Calculated properties

r²SCANh predicts that Sr2SeSO6 (#6) has a computed smallest direct gap of 5.032 eV.
HSE06@PBE gives MoSSe (#164) a computed smallest direct gap of 2.200 eV.
HSE06 gives SrTiO3 (#99) a computed smallest direct gap of 3.674 eV. In experiments on SrTiO3 (cubic perovskite, Pm-3m), the smallest direct gap is 3.75 eV (Γ-Γ).
PBE predicts that a sheet of Sb2SeTe2 (-0.5% biaxial strain in its plane) (remark: doubtful) has a computed smallest direct gap of 0.993 eV.
PBEsol gives InGaN2 (#115) a computed smallest direct gap of 0.292 eV. Experiment gives In0.5Ga0.5N (alloy, wurtzite, P63mc) a band gap of 1.75 eV (film, 295 K, optical absorption).
HSE06 predicts that ZrTiI8 (#5) (-1.5% biaxial strain in the (100) plane, other dimensions held) has a computed smallest direct gap of 1.999 eV.
PBE+D3 gives Cs2CdSnBr5Cl (Amm2) (on the lattice of Cs2PbSnBr5Cl) a computed smallest direct gap of 1.895 eV.
PBEsol predicts that PbB2SnO6 (#148) has a computed smallest direct gap of 3.870 eV.
r2SCAN predicts that CdZnSSe (#156) (-1.2% biaxial strain in the (0001) plane) has a computed smallest direct gap of 1.580 eV. In the lab, Cd0.5Zn0.5S0.5Se0.5 (wurtzite, P63mc) shows a band gap of 2.43 eV (film, 300 K, optical transmission).
PBE0@PBE gives Sn2S3Se (P3m1) a computed smallest direct gap of 2.429 eV.
PBEsol gives Al4SnO8 (#12) (-1.5% biaxial strain in the (001) plane) a computed smallest direct gap of 3.703 eV.
PBEsol+U gives PbZnS2 (#160) a computed smallest direct gap of 1.576 eV.